DFT results

[r²SCAN+rVV10] C24H14O4 (P-1, No. 2): atomic volume = 10 A^3/atom [measured: volume 10.24 Å³/atom (296 K, diffraction)]
[r2SCAN] HfZrSn4 (Amm2, No. 38): σ_abs/V for a small spherical nanoparticle in water at λ = 400–700 nm = 10 μm²/μm³, σ_abs/V for a small spherical nanoparticle in water at λ = 700–1350 nm = 4.0 μm²/μm³
[r2SCAN] Y4ZrCu5 (P4/mmm, No. 123): CIELAB lightness L* = 70, a* = 3, CIELAB b* = 6, chroma C* = 7
[r2SCAN] Na2UTeO7 (Ama2, No. 40): shear modulus = 48.7 GPa, elastic modulus (E) = 123 GPa, Poisson coefficient = 0.26, mass density = 5.89 g cm⁻³, B = 80.9 GPa, A^U = 0.52
[r2SCAN] ZrPd2 (I4/mmm, No. 139): unscreened Drude ħω_p = 4.49 eV, lowest unscreened intraband plasma energy over electric-field directions = 3.55 eV, lowest volume plasmon energy Ep = 10.68 eV, solar absorptivity of the opaque material = 51 %, VLT (10 nm film) = 36 %, width of the photon-energy range with hyperbolic dispersion = 0.00 eV
[r2SCAN] Sc4CO (Imma, No. 74): mean Sc Bader volume = 13.9 Å^3, mean C Bader volume = 18.6 Å^3, mean O Bader volume = 13.1 Å^3
[r2SCAN] Pd6InTe2 (P-62m): interband ε2 averaged over 800–2500 nm = 31
[r²SCAN+U+rVV10] Na2PbVCl6 (R3, No. 146): modulus of the V atomic spin moment with SO coupling = 2.51 μB, total spin magnetic moment with spin-orbit coupling = 3.00 μB per formula unit
[r²SCAN+U] Ca2NiIrO6 (P2_1/c, No. 14): magnetic moment = 0.0 Bohr magnetons per atom
[r2SCAN] CaPu(PO4)2 (C2/m, No. 12): n-type DOS effective mass = 20 m₀, effective density of states at the conduction band edge at 300 K = 2.3e+21 cm^-3, gap to the next-higher conduction band in the same spin channel = 0.51 eV, energy offset to the CBM of the other spin channel = 0.93 eV, effective mass (holes) = 8.1 m₀, valence-band density-of-states effective mass = 5.8 m₀
[r²SCAN+U] YNi7O12 (Im-3): real part of the dielectric constant at a wavelength of 633 nm = 1.2, imaginary part of the dielectric function at 633 nm = 6.1
[r2SCAN] AgSn4(PO4)6 (P-1): elastic stiffness C24 = -6.6 GPa, elastic stiffness C25 = -9.1 GPa, elastic stiffness C26 = -2.2 GPa, elastic stiffness C34 = 4.3 GPa, elastic stiffness C35 = -6.0 GPa, elastic stiffness C36 = -7.6 GPa
[r2SCAN] CaSnGe (P3m1, No. 156): Sn 5s electron count per atom (filled states) = 1.5, centroid of the occupied Sn 5s PDOS (EF = 0) = -8.05 eV, Sn 5p electron count per atom (filled states) = 2.9, centroid of the occupied Sn 5p PDOS (EF = 0) = -3.49 eV, Ge 4s electron count per atom (filled states) = 1.5, centroid of the occupied Ge 4s PDOS (EF = 0) = -9.23 eV
[HSE06] KAlAs2O7 (P-1, No. 2): calculated band gap Eg = 5.5 eV
[r2SCAN] PtGe13Si17P (Pm): calculated band gap Eg = 0.0 eV
[r2SCAN] Pb2CuPaS5 (Cmc2_1, No. 36): EFG tensor eigenvalue Vzz for Cu = 3.85 ×10²¹ V/m², copper electric field gradient (EFG) asymmetry parameter = 0.93, modulus of the copper nuclear quadrupole coupling e²Qq/h = 20.5 MHz, highest-frequency Cu NQR line = 11.6 MHz, EFG tensor eigenvalue Vzz for Pa = 22.9 ×10²¹ V/m², protactinium electric field gradient (EFG) asymmetry parameter = 0.28
[HSE06] Hf2Sb2S7 (Imm2, No. 44): calculated minimum direct band gap = 1.77 eV, calculated band-gap energy (incl. SOC) = 1.74 eV, calculated min. direct gap (incl. SOC) = 1.77 eV
[r2SCAN] Sc4C5 (Pbam, No. 55): interband ε2 averaged over 800–2500 nm = 12
[r²SCAN+rVV10] BaCaLa2Te4 (P2/m, No. 10): EFG tensor eigenvalue Vzz for Ba = 1.07 ×10²¹ V/m², barium electric field gradient (EFG) asymmetry parameter = 0.68, modulus of the barium nuclear quadrupole coupling e²Qq/h = 6.09 MHz, highest-frequency Ba NQR line = 3.27 MHz, EFG tensor eigenvalue Vzz for Ca = 0.11 ×10²¹ V/m², calcium electric field gradient (EFG) asymmetry parameter = 0.87
[r2SCAN] Sc4MgCo (F-43m, No. 216): Sc–Co nearest-neighbor distance = 2.58 Å, Mg–Mg nearest-neighbor distance = 2.90 Å, Sc–Mg nearest-neighbor distance = 3.04 Å
[HSE06] Al3H7S (P3m1, No. 156): calculated minimum direct band gap = 4.77 eV, calculated band-gap energy (incl. SOC) = 4.73 eV
[r2SCAN] Y6Ru2Ga (Immm, No. 71): width of the photon-energy range with hyperbolic dispersion = 0.00 eV, interband ε2 averaged over 800–2500 nm = 36
[r2SCAN] MoZn5Al8 (I-4m2): real part of the dielectric constant at a wavelength of 633 nm = 3.9, imaginary part of the dielectric function at 633 nm = 39
[r2SCAN] CeEu2Si4 (Immm, No. 71): Si–Si nearest-neighbor distance = 2.35 Å, Eu–Si nearest-neighbor distance = 3.08 Å, Ce–Si nearest-neighbor distance = 3.19 Å
[r2SCAN] Pd8CuSi2 (C2/m): E_form = -0.4 eV/atom
[r2SCAN] ScPd3Zn2 (Cmmm, No. 65): imaginary dielectric function ε2 (interband only) at 3 eV = 15, imaginary dielectric function ε2 (interband only) at 5 eV = 7.7
[r2SCAN] RhPd3Pt4 (Immm): calculated band-gap energy (incl. SOC) = 0.00 eV
[r2SCAN] LiGd3SiS7 (P6_3, No. 173): magnetic moment = 0.6 Bohr magnetons per atom
[r2SCAN] Sr3In2GeSi (Imm2, No. 44): intraband plasma frequency = 2.41 eV, vF,rms = 5.14 ×10⁵ m/s, ρ0λ product = 44.4 ×10⁻¹⁶ Ω m², smallest principal plasma frequency = 0.90 eV, largest principal value of ωp = 3.02 eV, resistivity–mean free path product along the best axis = 25.3 ×10⁻¹⁶ Ω m²
[r2SCAN] TmRhAl (Pnma, No. 62): shear modulus = 38.8 GPa, elastic modulus (E) = 105 GPa, Poisson coefficient = 0.36, mass density = 9.01 g cm⁻³, B = 121 GPa, A^U = 1.0
[r2SCAN] MgAu3In (Cm, No. 8): calculated band gap Eg = 0.0 eV
[r2SCAN] Ge2PoO6 (P-31m, No. 162): calculated band gap Eg = 3.3 eV